crystal & space group & system & lab value & functional & result \\
\hline
monoclinic BiSbS3 & C2/m, No. 12 & - & - & rVV10 & E_form -0.38 eV per atom \\
tetragonal Cs2Pb2Cl3Br3 & P4mm, No. 99 & - & CsPbBr1.5Cl1.5 (alloy, Pnma): band gap = 2.72 eV & HSE03 & calculated band gap 2.06 eV \\
trigonal VReS4 & P-3m1, No. 164 & +1.5% isotropic strain within the (0001) plane & - & PBE+D3(BJ) & density of states within about 0.4 eV of the Fermi energy 0.681 states/eV per atom; degree of spin polarisation around EF -7.68 %; highest spin moment of any atom 0.596 μB; elastic strain energy 3.656 meV/atom; average in-plane stress (σxx + σyy)/2 (tensile > 0) 2.310 GPa \\
trigonal TiS2 (titanium disulphide) & P-3m1, No. 164 & - & - & rev-vdW-DF2 & lowest optical phonon frequency at Γ (imaginary shown as negative) 152.1 cm⁻¹ \\